When InGaAl2N4 in R-3m (at 10 GPa) is calculated with PET-OMAD-S (machine-learned potential), the Tr(κL)/3 at room temperature is 14.71 W/m·K, the phonon thermal conductivity perpendicular to the c-axis at room temperature is 17.10 W/m·K, the lattice thermal conductivity κL along c at room temperature is 9.917 W/m·K and the orientation-averaged phonon thermal conductivity at room temperature for isotopically pure material is 14.78 W/m·K.

We ran hybrid DFT (HSE06) on Cu2SnSiAs4 in I-42m and found that its cell volume per atom is 22.1 Å^3/atom.

We ran r2SCAN+SOC on ZrAuAl in P-6m2 and found that its cell volume per atom is 18.6 Å^3/atom.

When ordered MgSb0.5As1.5 in C2 is calculated with hybrid DFT (HSE06), the formation energy from the elements is -0.37 eV atom⁻¹.

We ran r2SCAN+D3(BJ) on 3R-indium monoselenide (-3% axial strain in the [1-100] direction) and found that its lowest optical-branch frequency at the BZ center (negative for an imaginary mode) is 39.55 1/cm.

We ran optPBE-vdW on VF2Cl2 in P2/c (at 4.5 GPa) and found that its net magnetization is 0.20 μB/atom.

When Mg3HgS2Se2 in R3m (cell parameters taken from Cd3HgS2Se2) is calculated with optB86b-vdW, the computed Eg^dir is 0.973 eV.

We ran DFT-PBEsol on BeNbOsGa in F-43m and found that its Poisson's ratio from the Hill-averaged bulk and shear moduli is 0.420.

When BaPbHf2O6 in Imm2 is calculated with DFT-PBEsol, the hole conductivity effective mass (directional harmonic mean) is 1.159 m₀.

When ordered Hf0.5Ti0.5O2 in I4_1md (+3.6% axial strain in the [001] direction) is calculated with hybrid DFT (HSE06), the lowest optical-branch frequency at the BZ center (negative for an imaginary mode) is -85.11 1/cm.

As measured, unstrained BaF2 (fluorite, Fm-3m) has a smallest direct gap of 11.0 eV (single crystal, Γ15-Γ1 interband transition, above exciton peak, reflection spectra). We ran PBE0 on cubic barium fluoride (-1% biaxial strain parallel to (001)) and found that its computed Eg^dir is 9.809 eV.

When magnesium metavanadate (MgV2O6) in C2/m is calculated with HISS+SOC, the computed Eg^dir is 5.311 eV.

When Y2TeSeH2 in P-6m2 is calculated with TASK, the effective mass of electrons is 0.34 m₀.

We ran hybrid DFT (HSE06) on Ba2CrVSO5 in I4mm (cell parameters taken from Ba2CrNbSO5) and found that its net magnetization is 0.30 μB/atom.

When BaLa2Au in P4mm is calculated with WC, the N(E) within ~0.2 eV of EF is 1.178 states/eV per atom and the avg. Fermi velocity vF is 3.033 10⁵ m/s.

We ran DFT-PBEsol on TaNbCN in Imm2 (remark: without LO-TO splitting) and found that its highest Γ-point phonon frequency is 630 1/cm.

Experimentally, unstrained FeSi2 (β, Cmce) has a band gap of 0.85 eV (direct, approximate). We ran hybrid DFT (HSE06) on γ-iron disilicide (+1.2% biaxial strain parallel to (001)) and found that its computed band-gap energy is 0.00 eV.

When Rh2CuGa in Fm-3m is calculated with DFT (r2SCAN), the cell volume per atom is 13.1 Å^3/atom.

When Cd2Al2Se3Te2 in P-3m1 is calculated with vdW-DF3-opt2, the effective mass of electrons is 0.31 m₀.

When InGa5Sb6 in R3 is calculated with hybrid DFT (HSE06), the computed band-gap energy is 0.50 eV.

When ScTiPt4Al2 in P4/mmm is calculated with r2SCAN+rVV10, the N(E) within ~0.2 eV of EF is 0.511 states/eV per atom.

We ran rev-vdW-DF2 on ordered GaSe0.5S0.5 in Cm (remark: doubtful: two programs disagree under rev-vdW-DF2) and found that its computed band-gap energy is 0.83 eV.

When K3NaMoWO8 in P3m1 (+0.5% axial strain in the [11-20] direction) is calculated with HSE06+BSE, the electron–hole binding energy of the lowest direct excitonic state is 3.235 eV, the energy of the lowest optically active exciton is 4.149 eV and the n at 589 nm including e–h interaction is 1.730.

When Ga2Se2Te in I4_1md (-4.5% biaxial strain parallel to (110)) is calculated with hybrid DFT (HSE06), the lowest optical-branch frequency at the BZ center (negative for an imaginary mode) is 44.02 1/cm.

We ran DFT (r2SCAN) on AlAsSiO in P4/nmm and found that its formation energy from the elements is -1.00 eV atom⁻¹.

When AsSb3STe5 in R3m is calculated with r2SCAN+rVV10, the hole conductivity effective mass (directional harmonic mean) is 0.142 m₀.

We ran optB88-vdW on Hf2AlC in R3m and found that its N(E) within ~0.2 eV of EF is 0.299 states/eV per atom and its avg. Fermi velocity vF is 5.219 10⁵ m/s.

When Ba3GeO5 in P-43m is calculated with SevenNet-l3i5 (machine-learned potential), the cell volume per atom is 20.0 Å^3/atom.

When BeHg2Se3 in Cmc2_1 is calculated with DFT (LDA) (remark: doubtful: it includes the strain energy of another functional's geometry), the formation energy from the elements is -0.36 eV atom⁻¹.

We ran DFT-PBEsol on Zr3Ag in Pm-3n (on the lattice of Zr3Zn) and found that its N(E) within ~0.2 eV of EF is 1.284 states/eV per atom.

In the lab, unstrained CN (Pbca) shows a highest zone-centre phonon of 2340 cm⁻¹ (20 K, Raman spectroscopy). We ran PET-OMat-S (machine-learned potential) on CN in Pnnm (-1.5% biaxial strain parallel to (010)) (remark: without LO-TO splitting) and found that its highest Γ-point phonon frequency is 1345 1/cm.

When In2Al5P3As4 in R3m (-3% axial strain in the [0001] direction) is calculated with DFT (LDA), the energy relative to the unstrained structure is 8.381 meV per atom and the σ (uniaxial, tension positive) is -3.907 GPa.